{"compound": "NbCu3", "space_group": "P4/mmm", "method": "PET-OMAD-S (machine-learned potential)", "volume per atom [Å3/atom]": 13.0}
{"compound": "AgAuN4Te2", "space_group": "P-1", "method": "r²SCAN+D3(BJ)", "volume per atom [Å3/atom]": 26.2}
{"compound": "AgGaP2Se6", "space_group": "C2", "method": "LDA", "volume per atom [Å3/atom]": 22.3, "experimental value": "AgGaP2Se6 (P-31c): volume 23.44 Å³/atom (diffraction)"}
{"compound": "Zr2S2SeTe", "space_group": "P3m1", "method": "rVV10", "volume per atom [Å3/atom]": 25.9}
{"compound": "chalcopyrite ZnGeSb2", "space_group": "I-42d", "method": "PBEsol", "volume per atom [Å3/atom]": 28.1}
{"compound": "Zn2BN2Cl", "space_group": "C2/c", "method": "PET-MAD-S 1.6 (machine-learned potential)", "volume per atom [Å3/atom]": 13.9}
{"compound": "Ba2AlTe4", "space_group": "P2_1/m", "method": "HSE06", "volume per atom [Å3/atom]": 37.1}
{"compound": "Mo2PtPd3", "space_group": "Pmm2", "method": "optB88-vdW", "volume per atom [Å3/atom]": 15.2}
{"compound": "Mn3ZnO4", "space_group": "P-43m", "method": "rigid-ion Morse (force field)", "remark": "not the ground state", "volume per atom [Å3/atom]": 13.3}
{"compound": "TiNbTa4C6", "space_group": "C2/m", "method": "TM", "volume per atom [Å3/atom]": 10.9}
{"compound": "CdHe2TiF6", "space_group": "Fm-3m", "method": "r2SCAN", "volume per atom [Å3/atom]": 13.7}
{"compound": "YGaO3", "space_group": "R32", "method": "PET-MAD-S 1.6 (machine-learned potential)", "volume per atom [Å3/atom]": 12.1}
{"compound": "Ta3RuCN3", "space_group": "Pm", "method": "PBEsol", "volume per atom [Å3/atom]": 10.7}
{"compound": "SrNiMn2", "space_group": "R3m", "method": "r2SCAN", "remark": "not the ground state", "volume per atom [Å3/atom]": 22.7}
{"compound": "Ti2MoZr6N3", "space_group": "C2/m", "system": "[010] axis strained uniaxially by -3%", "method": "PBEsol", "volume per atom [Å3/atom]": 16.2}
{"compound": "B3N2P", "space_group": "I-4m2", "system": "external pressure of 9 GPa", "method": "SCAN", "volume per atom [Å3/atom]": 7.4}
{"compound": "Cu2CaGeTe4", "space_group": "I-42m", "system": "(100) biaxial strain, ε = -0.8%", "method": "HSE06", "volume per atom [Å3/atom]": 30.5}
{"compound": "Li2CdI4", "space_group": "P-42m", "system": "(001) biaxial strain, ε = +2.4%", "method": "PBEsol", "volume per atom [Å3/atom]": 35.9}
{"compound": "ZrIrCoAl", "space_group": "F-43m", "system": "+2.4% biaxial strain in the (001) plane", "method": "HISS", "volume per atom [Å3/atom]": 15.5}
{"compound": "Cu2GaBTe2Se2", "space_group": "C2", "method": "PBEsol+D3(BJ)", "volume per atom [Å3/atom]": 20.8}
{"compound": "Sn2Si2CGe3", "space_group": "Pmm2", "method": "r2SCAN", "volume per atom [Å3/atom]": 21.4}
{"compound": "La4Pd3O8", "space_group": "I4/mmm", "method": "MACE-MPA-0 (machine-learned potential)", "volume per atom [Å3/atom]": 15.0}
{"compound": "CdZr3N4", "space_group": "I4/mmm", "method": "r2SCAN", "volume per atom [Å3/atom]": 12.4}
{"compound": "Zr4GaC2P", "space_group": "P-6m2", "method": "PBEsol", "volume per atom [Å3/atom]": 16.0}